{"formula": "nickel bromide (NiBr2)", "case": "point defect Te(Br) in a sheet, on 1 of 24 sublattice sites", "xc": "GGA-PBEsol", "remark": "doubtful", "calculated widest band gap in the vicinity of the Fermi level [eV]": 0.533}
{"formula": "CuP2", "sg": "P21/c", "case": "(001) surface, 7.0 Å film", "experiment": "bulk CuP2 (P21/c): band gap = 1.51 eV (optical absorption edge at room temperature)", "xc": "GGA-PBE", "calculated E_gap [eV]": 0.00}
{"formula": "trigonal Cr2SiTe6", "sg": "P-3m1", "case": "point defect Al(Cr), 12.5% Al doping", "xc": "rev-vdW-DF2", "DOS within ~0.4 eV of EF [states/eV per atom]": 0.547, "spin polarization near the Fermi level [%]": 30.31, "total spin magnetic moment of the cell [Bohr magnetons]": 16.66, "highest spin magnetic moment among all atomic sites [Bohr magnetons]": 2.719}
{"formula": "corundum-type indium oxide(0001) surface", "sg": "R-3c", "case": "7.3 Å thin film", "xc": "DFT-LDA", "specific surface energy [J/m^2]": 1.37}